DFT results

Task: estimate the PET-MAD-S 1.6 (machine-learned potential) result for Cu2HgSnS2Te2 in #42.
Answer: bulk modulus K 56 GPa

Task: estimate the mBEEF result for the Ni-Cu compound Ni3Cu in #123.
Answer: magnetic moment per atom 0.48 Bohr magnetons per atom

In the lab, unstrained BaZrO3 (perovskite, Pm-3m) shows a band gap of 5.0 eV (powder, optical spectroscopy).
Task: estimate the r²SCAN result for the barium zirconium oxide BaZrO3 in #140 (+4.5% shear deformation between [110] and [001]).
Answer: calculated band gap 3.57 eV

Task: estimate the HSE06 result for Cu3HgAl8 in Pm-3m (remark: doubtful).
Answer: electronic density of states near the Fermi level (within about 0.4 eV) 0.246 states/eV per atom and ΔE_mix vs. Fm-3m HgAl2 and Fm-3m CuAl2 2.039 meV atom⁻¹

Q: What does WC give for Ca2AgSi in Fm-3m?
A: The ΔE_f is -0.43 eV atom⁻¹.

Q: What does vdW-DF-C09 give for Zn2AsI in I-42d?
A: The electron band mass is 0.10 m0.

Q: What does optPBE-vdW give for the vanadium silicide V5Si in #65?
A: The electronic density of states near the Fermi level (within about 0.2 eV) is 1.004 states/eV per atom.

Task: estimate the HSE06 result for ordered Sn0.5Ge0.125Si0.375 in #8.
Answer: ΔE_f 0.12 eV atom⁻¹